Computed values

Task: estimate the PBEsol result for EuCoPdAl$_{9}$ [#187].
Answer: volume 17.7 Å³/atom

Q: What does PBEsol give for Li$_{2}$FeP$_{2}$S$_{6}$ [#149] (+1% isotropic strain within the (0001) plane)?
A: The strain normal to the (0001) plane is -0.567 %.

Q: What does r2SCAN+rVV10 give for MoNi [#166]?
A: The formation energy is 0.27 eV/atom.

Q: What does vdW-DF-cx give for ZrTaGe₂ [No. 166] (remark: doubtful: it includes the strain energy of another functional's geometry)?
A: The formation energy is -0.40 eV/atom.

Task: estimate the rev-vdW-DF2 result for Ba$_{2}$BiTaO$_{6}$ [#25].
Answer: mean electron effective mass 1.25 m_e

Task: estimate the PET-OMAD-S (machine-learned potential) result for ZrTaSi$_{4}$ [#22].
Answer: shear modulus (Hill average) 106.5 GPa and Young's modulus (Hill average) 258.1 GPa

Q: What does PBEsol give for a two-dimensional (2D) nanosheet of MoSSe?
A: The electron affinity is 4.02 eV.

Task: estimate the PBEsol result for hexagonal close-packed Ir (P = 20 GPa).
Answer: volume 13.5 Å³/atom
In experiments on Ir (Fm-3m) at ambient pressure, the volume is 14.15 Å³/atom (diffraction).

Q: What does LDA give for Mn6RuPtC2 [P4/mmm] (remark: doubtful)?
A: The density of states within about 0.2 eV of the Fermi level is 1.045 states/eV per atom, the spin polarisation near the Fermi level is -9.31 % and the largest spin moment on one atom is 2.507 μB.

Task: estimate the PBE+D3(BJ) result for zinc blende InP [#216] (uniaxial strain ∥ [111]: -1%).
Answer: calculated smallest direct gap 0.521 eV
Measurements on unstrained InP (sphalerite, F-43m) find a band gap of 1.35 eV (at Γ).

Task: estimate the revTPSS result for HfNb$_{7}$C$_{2}$N$_{6}$ [#25] (P = 15 GPa).
Answer: density of states within about 0.4 eV of the Fermi level 0.414 states/eV per atom

Task: estimate the PBEsol result for Pb$_{2}$SeTe [#156].
Answer: formation energy -0.30 eV/atom

Task: estimate the r2SCAN result for NaScZn$_{4}$As$_{4}$ [#10].
Answer: volume 19.5 Å³/atom

Task: estimate the rev-vdW-DF2 result for GeSnO$_{2}$ [#99].
Answer: hole mass (harmonic mean over directions) 1.133 m_e

Task: estimate the rev-vdW-DF2 result for Si$_{5}$C$_{4}$Ge [#44].
Answer: density of states within about 0.2 eV of the Fermi level 0.073 states/eV per atom

Task: estimate the MACE-MPA-0 (machine-learned potential) result for Ca2PbZrO6 [Fm-3m].
Answer: volume 14.9 Å³/atom